DFT results

NaY2OF5 in I-4m2, #119 by DFT-r2SCAN → rigidity modulus 45 GPa, E-modulus 115 GPa
Mg11Zn4CrS16 in I4/mmm, #139 by DFT-r2SCAN → rigidity modulus 52 GPa, E-modulus 128 GPa
BaAl2As2 in P63/mmc by DFT (LDA) → rigidity modulus 37 GPa, E-modulus 91 GPa
LaRuOsSi2 in Cmme, #67 by DFT-r2SCAN → rigidity modulus 84 GPa, E-modulus 207 GPa
ScZr5N6 in C2/m, #12 by DFT-r2SCAN → rigidity modulus 163 GPa, E-modulus 404 GPa
MnFeAl12 in Amm2, #38 by DFT-r2SCAN → rigidity modulus 71 GPa, E-modulus 173 GPa
Be2SiC2 in P-4m2, #115 by DFT-r2SCAN → rigidity modulus 223 GPa, E-modulus 497 GPa
Sr3AlSb2P in Cmce, #64 by r2SCAN+rVV10 → rigidity modulus 22 GPa, E-modulus 55 GPa
PbTi2O6 in Pbcn by r2SCAN+rVV10 → rigidity modulus 77 GPa, E-modulus 203 GPa
Nb3Ir5 in Amm2, #38 by DFT-r2SCAN → rigidity modulus 142 GPa, E-modulus 366 GPa
Ni7Cu4Sn3Sb5 in Amm2, #38 by DFT-r2SCAN → rigidity modulus 45 GPa, E-modulus 119 GPa
Li4Ag5CuCd4In10S24 in P-4, #81 by r2SCAN+rVV10 → rigidity modulus 16 GPa, E-modulus 43 GPa
TlSrPb2SnV3O12 in P-1, #2 by DFT-r2SCAN → rigidity modulus 18 GPa, E-modulus 44 GPa
BaO (barium monoxide) in P63/mmc, #194 by DFT-r2SCAN → rigidity modulus 15 GPa, E-modulus 41 GPa [experimental value: BaO (Fm-3m): shear modulus 35.4 GPa]
Mn5Al2B2 in Cmce, #64 by DFT-r2SCAN → rigidity modulus 92 GPa, E-modulus 220 GPa
Sr2Al2Ge3 in C2/m, #12 by DFT-r2SCAN → rigidity modulus 33 GPa, E-modulus 81 GPa